Computed values

r2SCAN+D3(BJ)-ATM run on C2H6Cd (P21/c), pressurized to 1 GPa finished: atomic volume = 9 Å3/atom; vs measured: C2H6Cd (P21/c) at ambient pressure: volume 11.16 Å³/atom (150 K, diffraction)
PET-MAD-S 1.6 (machine-learned potential) run on Ru2Ni3Al3Si2 (Amm2), (001) plane strained biaxially by +2% finished: atomic volume = 12 Å3/atom
r2SCAN meta-GGA run on BaV2O5 (C2/m) finished: mean density of states in a window of roughly ±0.4 eV centred on EF = 0.286 states/eV per atom, DOS spin polarization near EF = 96.65 %, maximum site-projected spin moment = 1.133 μB
r2SCAN+D4 run on C3H3N7S3 (P-1) (remark: doubtful) finished: effective mass of electrons = 1.40 m₀
r2SCAN meta-GGA run on GaAlBi2 (Pmm2), -1.5% biaxial strain in the (001) plane finished: d_max from Ga to its first coordination shell = 2.739 Å, ε⊥ (normal to the (001) plane) = 1.465 %
HSE06+D3 run on urea (CH4N2O) finished: computed VBM–CBM gap = 6.7 eV; vs measured: optical gap 6.18 eV (optical data)
DFT (PBEsol) run on Rh3CuAl4 (Pmmm) finished: atomic volume = 13 Å3/atom
r2SCAN meta-GGA run on K3SF (Pm-3m) finished: atomic volume = 25 Å3/atom